DFT-PBE run on TaS2, free-standing 2D crystal (remark: doubtful) finished: electronic DOS in a window of about ±0.2 eV centered on the Fermi energy = 0.486 states/eV per atom
DFT-PBE run on Li4NbO4 [I4/m, no. 87] finished: formation energy from the elements = -2.13 eV/atom
DFT (LDA) run on double perovskite Ba2ScTaO6 [Fm-3m] (remark: doubtful: it includes the strain energy of another functional's geometry) finished: formation energy from the elements = -3.71 eV/atom
PET-OMAD-S (machine-learned potential) run on In2GaAl4Sb7 [Imm2] finished: shear modulus (VRH average) = 24.89 GPa, Hill-averaged Young's modulus = 63.53 GPa, Poisson's ratio (Voigt–Reuss–Hill average) = 0.276, hardness (Vickers, empirical estimate) = 3.759 GPa, v_L (polycrystal) = 4.051 km/s, polycrystalline transverse sound velocity = 2.253 km/s
LDA (VWN) run on α-Zr [P6_3/mmc, no. 194] finished: electronic DOS in a window of about ±0.2 eV centered on the Fermi energy = 1.174 states/eV per atom, mean magnitude of the group velocity on the Fermi surface = 3.101 10⁵ m/s
DFT-r2SCAN run on AgCuAl2 [R3m, no. 160] (remark: doubtful) finished: mean magnitude of the group velocity on the Fermi surface = 8.591 10⁵ m/s
LDA (VWN) run on TaSn [P6_3/mmc, no. 194] finished: electronic DOS in a window of about ±0.2 eV centered on the Fermi energy = 1.139 states/eV per atom, mean magnitude of the group velocity on the Fermi surface = 2.960 10⁵ m/s
DFT-HSE06 run on HfZrCl8 [P2, no. 3], external pressure of 8 GPa finished: theoretical lowest direct bandgap = 4.241 eV
DFT-PBE run on HfGa4 [Im-3m, no. 229] finished: electronic DOS in a window of about ±0.4 eV centered on the Fermi energy = 0.969 states/eV per atom, highest phonon frequency at q = 0 for the cell used in the calculation = 231.3 1/cm
DFT-PBEsol run on SrCu2Ge2 [I4/mmm], on the lattice of LaCu2Ge2 finished: ρλ figure of merit for c-axis transport = 9.960 10⁻¹⁶ Ω m²
DFT-PBE run on HfZrGe2O8 [I-4, no. 82], (001)-plane biaxial strain: -2% finished: average of the two in-plane principal stresses (tension taken as positive) = -9.600 GPa
DFT-r2SCAN run on CdS [P3m1], +1.5% biaxial strain in the (0001) plane finished: m_e* = 0.15 mₑ [experiment: unstrained CdS (wurtzite, P63mc): electron mass 0.208 m_e]
PET-OMAD-S (machine-learned potential) run on SnSeTe, free-standing 2D crystal finished: minimum optical phonon frequency ω_min at the Γ point (imaginary modes negative) = 83.39 1/cm
MACE-MPA-0+D3(BJ) (machine-learned potential) run on ScY2AlO6 [P-6m2], on the lattice of ScIn2AlO6 finished: elastic modulus C44 = 94.07 GPa, Poisson's ratio (Voigt–Reuss–Hill average) = 0.338, v_L (polycrystal) = 7.997 km/s, polycrystalline transverse sound velocity = 3.959 km/s, Debye temperature Θ_D from the average sound velocity = 577.1 K
DFT-r2SCAN run on Ca2BiNbO6 [I4/m, no. 87] finished: mass per unit volume = 5.634 g/cm^3, nearest-neighbor distance averaged over all atoms = 2.113 Å, a-axis length = 5.779 Å, unit-cell edge length c = 8.436 Å, ⟨d_NN⟩ (Ca site, 8-fold coordination) = 2.699 Å
DFT-PBEsol run on LaNiBN [P4/nmm, no. 129] finished: a-axis length = 3.705 Å, unit-cell edge length c = 7.369 Å, mass per unit volume = 7.303 g/cm^3, nearest-neighbor distance averaged over all atoms = 1.880 Å, min. Ni–1NN distance = 2.121 Å, maximum first-shell bond length around nickel = 2.121 Å [experiment: a = 3.72, c = 7.59 Å]
DFT-PBE run on BaPd2P2 [I4/mmm, no. 139], initial space group I4/mmm finished: theoretical VBM–CBM gap = 0.00 eV
DFT-PBE run on BN, free-standing 2D crystal, biaxial in-plane strain ε = +2.4% (remark: without LO-TO splitting) finished: highest Γ-point phonon frequency = 1214 1/cm
PBE+D3(BJ) run on W3NbS8 [P-6m2] finished: mass per unit volume = 7.064 g/cm^3, nearest-neighbor distance averaged over all atoms = 2.421 Å, a-axis length = 3.188 Å, unit-cell edge length c = 24.07 Å, ⟨d_NN⟩ (Nb site, 6-fold coordination) = 2.441 Å
MACE-MPA-0 (machine-learned potential) run on Sn3STe2 [I4/mmm, no. 139] finished: shear modulus (VRH average) = 19.80 GPa, Hill-averaged Young's modulus = 51.20 GPa, elastic modulus C11 = 67.63 GPa, elastic modulus C12 = 42.39 GPa, elastic modulus C13 = 14.35 GPa, elastic modulus C33 = 93.48 GPa
PET-OMat-S (machine-learned potential) run on Ga5AlAs6 [P3m1, no. 156] finished: elastic modulus C44 = 34.84 GPa, Poisson's ratio (Voigt–Reuss–Hill average) = 0.235, hardness (Vickers, empirical estimate) = 5.876 GPa, v_L (polycrystal) = 4.835 km/s, polycrystalline transverse sound velocity = 2.846 km/s, Debye temperature Θ_D from the average sound velocity = 326.6 K
PBE+D3(BJ) run on Cd3Bi2S2Cl8 [C2/m] finished: volume = 26.0 A^3/atom
MACE-MPA-0 (machine-learned potential) run on MnCoB2 [P2_1/m, no. 11] finished: volume = 7.8 A^3/atom
PET-MAD-S 1.6 (machine-learned potential) run on Si2GeSn [Pm, no. 6], (010)-plane biaxial strain: +4.5% finished: minimum optical phonon frequency ω_min at the Γ point (imaginary modes negative) = 57.68 1/cm
DFT-PBE run on TiMoCoAl [Pmmm, no. 47] finished: a-axis length = 3.205 Å, lattice constant b = 4.093 Å, unit-cell edge length c = 4.283 Å, mass per unit volume = 6.788 g/cm^3, nearest-neighbor distance averaged over all atoms = 2.599 Å
DFT-PBE run on wurtzite BeSe finished: volume = 17.4 A^3/atom
DFT-PBEsol run on WO3 [P4/nmm] finished: shear modulus (VRH average) = 97.46 GPa, Hill-averaged Young's modulus = 246.5 GPa, energy difference ΔE with respect to the P-421m phase = 4.56 meV atom⁻¹, Poisson's ratio (Voigt–Reuss–Hill average) = 0.265, v_L (polycrystal) = 6.628 km/s
PET-OMat-S+D3(BJ) (machine-learned potential) run on CdI2-type SnSe2, uniaxial strain ∥ [11-20]: +2.25% (remark: without LO-TO splitting) finished: highest Γ-point phonon frequency = 234 1/cm
DFT-PBEsol run on HfSiC2 [P6_3mc, no. 186] finished: theoretical lowest direct bandgap = 1.040 eV
PET-OMAD-S (machine-learned potential) run on RbCd2AsSe [I-4m2, no. 119] finished: formation energy from the elements = -0.40 eV/atom
r²SCAN+D3(BJ) run on AuBiH4 [Cmmm, no. 65], external pressure of 4.5 GPa finished: theoretical VBM–CBM gap = 0.00 eV
GLLB-SC run on PbSn3O4 [Cm, no. 8], external pressure of 1 GPa finished: m_e* = 0.32 mₑ